How well do first-principles methods describe BiGaTeO6 (P312)?

Lattice constant a
- calculated, r2SCAN: 5.163 Å
- calculated, HSE06: 5.153 Å
- experiment: 5.107 Å (single crystal)

Band gap
- calculated, DD-RSH-CAM with spin-orbit coupling: 3.86 eV
- calculated, DD-r2SCANH with spin-orbit coupling: 3.73 eV
- calculated, HSE06: 3.59 eV
- calculated, PBE0: 4.37 eV
- calculated, PBEsol: 2.22 eV
- calculated, r2SCAN+rVV10: 2.83 eV
- calculated, r2SCAN: 2.84 eV
- calculated, LDA: 2.36 eV
- calculated, WC: 2.26 eV
- calculated, HLE17: 2.73 eV
- calculated, HSEsol+SOC: 2.96 eV
- calculated, GW (G₀W₀@r2SCAN): 4.16 eV
- calculated, TM: 2.58 eV
- calculated, optB86b-vdW: 2.13 eV
- experiment: 3.49 eV (298 K, UV-vis diffuse reflectance)

Lattice constant c
- calculated, r2SCAN: 5.009 Å
- calculated, HSE06: 5.015 Å
- experiment: 4.932 Å (single crystal)